{"formula": "trigonal Sn2W2S3Se5", "sg": "P3m1, trigonal", "xc": "r2SCAN+rVV10", "mean atomic volume [Å^3/atom]": 22.4}
{"formula": "Ag7Al3", "sg": "C2/m", "xc": "LDA", "computed band gap [eV]": 0.00}
{"formula": "tetragonal Au2CuGa", "sg": "P4/mmm, tetragonal", "xc": "mBEEF", "mean atomic volume [Å^3/atom]": 15.1}
{"formula": "monoclinic Mn7Ni3", "sg": "C2/m, monoclinic", "xc": "GGA-PBEsol", "remark": "not the ground state; doubtful", "formation energy from the elements [eV per atom]": -0.04}
{"formula": "BaCu2P2", "sg": "P4/nmm", "case": "-1.5% biaxial strain in the (001) plane", "xc": "r²SCAN", "DOS within ~0.2 eV of E_F [states/eV per atom]": 0.372, "mean in-plane stress σ_∥ (positive = tensile) [GPa]": -2.184}
{"formula": "rhombohedral MgZn4S2Se3", "sg": "R3m, rhombohedral", "xc": "r²SCAN", "computed band gap [eV]": 2.15}
{"formula": "trigonal In4Ga2P5As", "sg": "P3m1, trigonal", "xc": "HSE06", "computed minimum vertical band gap [eV]": 0.925}
{"formula": "hexagonal WSe2 (tungsten(IV) selenide)", "sg": "P-6m2, hexagonal", "expt.": "WSe2 (hexagonal, P63/mmc): density = 9 g/cm³", "xc": "r2SCAN+rVV10", "lattice parameter a [angstrom]": 3.304, "lattice parameter c [angstrom]": 20.36, "crystal density [g/cm3]": 8.842, "mean nearest-neighbour (NN) spacing [angstrom]": 2.534, "minimum first-shell distance around W [angstrom]": 2.534, "d_max from W to its first coordination shell [angstrom]": 2.534}
{"formula": "MgMn6Se5Te2", "sg": "R3m", "case": "on the lattice of MgZn6Se5Te2", "xc": "GGA-PBEsol", "net magnetic moment μ [Bohr magnetons per atom]": 2.03}
{"formula": "tetragonal RbNa2TcO4", "sg": "I-4, tetragonal", "xc": "DD-r2SCANH", "computed band gap [eV]": 3.41}
{"formula": "hexagonal ScAuSn", "sg": "P-62m, hexagonal", "xc": "revTPSS", "remark": "doubtful: it includes the strain energy of another functional's geometry", "formation energy from the elements [eV per atom]": -0.67}
{"formula": "tetragonal Lu4FeZn3", "sg": "P4/mmm, tetragonal", "xc": "GGA-PBEsol", "mean atomic volume [Å^3/atom]": 19.2}
{"formula": "monoclinic La4SnPbO10", "sg": "P2/m, monoclinic", "xc": "B3LYP", "computed minimum vertical band gap [eV]": 3.150}
{"formula": "orthorhombic TiRhPtCu", "sg": "Pmmm, orthorhombic", "xc": "SG4", "v_t (polycrystal) [km/s]": 2.949, "Debye temperature from elastic constants [K]": 410.8}
{"formula": "monoclinic Sb2RuFeO6", "sg": "Cm, monoclinic", "xc": "GGA-PBEsol", "formation energy from the elements [eV per atom]": -1.08}
{"formula": "orthorhombic SrSnSe2", "sg": "Pmc2_1, orthorhombic", "xc": "PET-OMat-S (machine-learned potential)", "formation energy from the elements [eV per atom]": -1.25}
{"formula": "monoclinic Pd5Pt4", "sg": "C2/m, monoclinic", "case": "on the lattice of Pd5Au4", "xc": "r²SCAN", "DOS within ~0.2 eV of E_F [states/eV per atom]": 1.984}
{"formula": "monoclinic Cu2HgGeSTe3", "sg": "Cm, monoclinic", "xc": "GGA-PBEsol", "lattice parameter a [angstrom]": 8.435, "lattice parameter b [angstrom]": 8.464, "lattice parameter c [angstrom]": 7.081, "crystal density [g/cm3]": 6.585, "mean nearest-neighbour (NN) spacing [angstrom]": 2.421, "interaxial angle β in the conventional cell [deg]": 125.6}
{"formula": "SnInBiTe4", "case": "sheet", "xc": "r²SCAN", "mean nearest-neighbour (NN) spacing [angstrom]": 3.048, "vertical distance between the top and bottom atoms [angstrom]": 10.92, "lattice parameter a [angstrom]": 4.383, "Bi-site bond length averaged over the 6 nearest neighbours [angstrom]": 3.167}
{"formula": "Cd4HfSiO8", "sg": "P2/m", "xc": "SevenNet-l3i5+D3(BJ) (machine-learned potential)", "G_VRH [GPa]": 49.31, "Hill-averaged Young's modulus [GPa]": 133.8, "Poisson's ratio ν_H in the Hill approximation": 0.356, "polycrystalline longitudinal sound velocity [km/s]": 5.362, "v_t (polycrystal) [km/s]": 2.534, "Debye temperature from elastic constants [K]": 369.6}
{"formula": "C10H10FeN4O10", "sg": "P-1", "expt.": "volume = 10.39 Å³/atom (298 K, diffraction)", "xc": "rVV10", "mean atomic volume [Å^3/atom]": 9.9}
{"formula": "C11H15CuCl2N2O2", "sg": "P1", "case": "at 1 GPa", "xc": "r2SCAN+D3(BJ)", "reciprocal of the direction-averaged inverse hole effective mass [m₀]": 3.343}
{"formula": "alpha-tetrathiafulvalene (C6H4S4)", "sg": "P2_1/c, monoclinic", "xc": "r2SCAN+D3(BJ)", "reciprocal of the direction-averaged inverse hole effective mass [m₀]": 2.056}
{"formula": "monoclinic Cs2CaSnO4", "sg": "P2/m, monoclinic", "xc": "r2SCAN+D3(BJ)", "computed band gap [eV]": 2.55}